Cd4Zn2S3Se3 (P3m1); GGA-PBEsol; average volume per atom 24 Å3/atom
Ta4CrC5 (R-3m), -1.5% biaxial strain in the (10-10) plane; PET-OMat-S (machine-learned potential); average volume per atom 11 Å3/atom
CSi3O8 (C2/m); r²SCAN (remark: doubtful: it includes the strain energy of another functional's geometry); formation energy -1.9 eV atom⁻¹
cubic BAs (F-43m); MACE-MPA-0 (machine-learned potential); average volume per atom 14 Å3/atom; vs measured: volume = 13.63 Å³/atom (diffraction)
Al6PAs3Sb2 (Pmm2); LDA; shear sound speed (polycrystalline) 3.105 km/s; elastic Debye temperature θD 356.8 K
SnO2 (tin(IV) oxide) (Pbcn), on the lattice of TiO2; GGA-PBEsol; average ε∞ 4.142; polarization-averaged long-wavelength refractive index 2.035; vs measured: unstrained SnO2 (P42/mnm): electronic permittivity = 4.1 (approximate value), refractive index = 2.1
HfCl4 (hafnium(IV) chloride) (P2/c), -0.5% uniaxial strain along [001]; PBE+D3(BJ); lattice parameter along the a axis 6.280 Å; b-axis length 7.358 Å; unit-cell edge length c 6.145 Å; density ρ 3.951 g/cc; mean nearest-neighbour distance 2.383 Å; smallest first-neighbour distance of chlorine 2.317 Å; vs measured: HfCl4 (P2/c): a = 6.327, b = 7.377, c = 6.2 Å (diffraction, on the paper's own axes); unstrained HfCl4 (P2/c): density = 3.9 g/cm³
GaAl2PAs2 (P3m1), +1% uniaxial strain along [0001], other dimensions held; SevenNet-l3i5 (machine-learned potential); E_strain 0.891 meV atom⁻¹; tension-positive uniaxial stress 1.258 GPa
Sn2CdZnO4 (P4/mmm); r²SCAN (remark: without LO-TO splitting); top zone-centre optical mode 274 cm⁻¹
NaSbSeTe, two-dimensional structure, -2.4% uniaxial strain along a shortest lattice vector; HSEsol; computed band gap 0.2 eV
PbSi3C3Sn (P3m1); GGA-PBE; electronic density of states near the Fermi level (within about 0.2 eV) 0.237 states/eV per atom
NaCu2 (Fd-3m); MACE-MPA-0 (machine-learned potential); longitudinal sound velocity vl (polycrystalline) 4.231 km/s; shear sound speed (polycrystalline) 2.303 km/s; elastic Debye temperature θD 302.9 K
Zn2Cd2O3S (P4/mmm); MACE-MPA-0 (machine-learned potential); average volume per atom 14 Å3/atom
La2LuAlO6 (R-3), -2.25% biaxial strain in the (0001) plane; GGA-PBE; lattice parameter along the a axis 5.588 Å; unit-cell edge length c 13.95 Å; density ρ 7.604 g/cc; mean nearest-neighbour distance 2.032 Å; smallest first-neighbour distance of lutetium 2.149 Å; longest center-to-vertex distance in the Lu coordination polyhedron 2.149 Å
zincblende zinc(II) sulfide (F-43m), +1.6% uniaxial strain along [001]; GW (G0W0 from PBE); computed smallest direct gap 3.077 eV; vs measured: unstrained ZnS (sphalerite, F-43m): band gap = 3.6 eV
NaLi5Bi2 (P3m1); GGA-PBEsol; C13 5.67 GPa; C33 53.04 GPa; C44 12.40 GPa; Voigt-Reuss-Hill Poisson ratio ν_VRH 0.202; longitudinal sound velocity vl (polycrystalline) 3.331 km/s; shear sound speed (polycrystalline) 2.035 km/s